C6H12CaCoO12 (C2/c): theory against experiment

### Volume
| source | value | notes |
|---|---|---|
| r2SCAN+U+rVV10 | 8.9 Å³/atom | calculated |
| lab | 9.33 Å³/atom | 298 K, diffraction |